DFT results

PtAu3 [C2/m]
functional: r2SCAN+SOC
volume: 16.8 Å3/atom

LiBaAs [P4/nmm]
functional: AM05
remark: doubtful: it includes the strain energy of another functional's geometry
enthalpy of formation: -0.97 eV per atom

zinc-blende GaAs [F-43m]
functional: Tersoff (force field)
volume: 22.6 Å3/atom
observed: volume 22.59 Å³/atom (diffraction)

ordered AlAs0.5Sb0.5 [R3m], ε_[0001] = +3%, uniaxial
functional: DFT-r2SCAN
total energy per atom referenced to zero strain: 8.447 meV per atom
stress along the uniaxial loading direction (positive for tension): 3.450 GPa

Li2CaOTe [P4/mmm]
functional: DFT-r2SCAN
volume: 17.5 Å3/atom

NbWSiC3 [P3m1], under biaxial strain of +1.6% in the (10-10) plane
functional: DFT-r2SCAN
min. optical phonon freq. at Γ (imag. as negative): 89.61 cm^-1

Sr3CuAg2As3 [R32], under biaxial strain of -2% in the (10-10) plane
functional: DFT-PBEsol
calculated band gap: 0.00 eV

Ti5Fe [P4/mmm]
functional: DFT (LDA)
enthalpy of formation: -0.15 eV per atom

Ag2Cu3In [P-62m]
functional: AM05
volume: 14.9 Å3/atom

Al4N2PSb [Pm], ε_[001] = +1.5%, uniaxial
functional: DFT-PBEsol
electronic DOS in a window of about ±0.2 eV centered on the Fermi energy: 0.128 states/eV per atom
total energy per atom referenced to zero strain: 1.337 meV per atom
stress along the uniaxial loading direction (positive for tension): 1.701 GPa

TaPd [P4/nmm]
functional: DFT (LDA)
min. optical phonon freq. at Γ (imag. as negative): 133.3 cm^-1

AgSn2Te3 [Immm], +2% uniaxial strain along [010]
functional: HSE03
calculated band gap: 0.00 eV